When TaW₄Mo [P3̄m1] is calculated with HSE06 hybrid DFT, the wavenumber of the lowest-lying optical phonon at the Brillouin zone centre (negative if imaginary) is 158.8 cm-1.
When Pt₂B [P6₃/mmc] is calculated with vdW-DF3-opt2, the mean atomic volume is 12.8 Å³/atom.
When KNbO3 [Amm2] is calculated with r2SCAN meta-GGA, the maximum first-shell Nb–neighbour separation r_max is 2.185 angstrom.
We ran vdW-DF3-opt2 on MgCdHg₂Te₄ [P4̄2m] and found that its K0 is 38 GPa.
We ran rVV10 on ZnN6 [P21/c] (+1% biaxial strain in the (001) plane) and found that its wavenumber of the lowest-lying optical phonon at the Brillouin zone centre (negative if imaginary) is 29.72 cm-1.
When In₂GaAl₂P₅ [R3m] is calculated with r2SCAN meta-GGA, the unit-cell parameter a is 3.988 angstrom, the c-axis lattice parameter is 49.01 angstrom, the density is 3.751 g/cm^3 and the average nearest-neighbor distance ⟨dNN⟩ is 2.399 angstrom.
We ran HSE06 hybrid DFT on Sn₄HgSeTe₄ [R3m] and found that its mean atomic volume is 31.0 Å³/atom.
We ran DFT (PBEsol) on MoAl₅ [P6̄2m] and found that its elastic stiffness constant C33 is 180.1 GPa, its elastic stiffness constant C44 is 40.62 GPa, its unscreened plasma energy averaged over polarisation directions is 4.130 eV, its unscreened plasma energy in the basal plane is 3.714 eV, its c-axis Drude plasma frequency is 4.858 eV and its product of resistivity and electron mean free path, averaged over directions is 12.89 10⁻¹⁶ Ω m².
We ran AM05 on Hf₂WSi₆ [C222] and found that its mean atomic volume is 14.7 Å³/atom.
We ran HSE06+D3(BJ) on TiPt₂Se₆ [P3̄m1] (pressure: 6 GPa) and found that its computed energy band gap is 0.00 eV.
Measurements on unstrained NaS (P63/mmc) find a highest zone-centre phonon of 450 cm⁻¹ (powder, Raman). When NaS [P-1] (on the lattice of NaSe) is calculated with DFT (PBEsol) (remark: without LO-TO splitting), the ω_max(Γ) is 427 cm-1.
We ran N12-SX on La₄Pd₂Zn₂BC [I4/mmm] (under uniaxial strain of +2.4% in the [100] direction) and found that its computed energy band gap is 0.00 eV.
When TiNiCuAl [F4̄3m] (under biaxial strain of +0.5% in the (001) plane) is calculated with DFT (PBEsol) (remark: without LO-TO splitting), the ω_max(Γ) is 316 cm-1.
We ran HSE06 hybrid DFT on NaAuS₃ [C2/c] and found that its formation energy per atom is -0.40 eV/atom.
We ran r2SCAN meta-GGA on La₃SnO [Pm3̄m] and found that its unit-cell parameter a is 5.060 angstrom, its density is 7.066 g/cm^3, its average nearest-neighbor distance ⟨dNN⟩ is 2.740 angstrom and its mean O–neighbor distance (6 nearest neighbors) is 2.530 angstrom.
When SrIn₄AgPd₂ [Immm] is calculated with HSE06 hybrid DFT, the wavenumber of the lowest-lying optical phonon at the Brillouin zone centre (negative if imaginary) is 45.73 cm-1.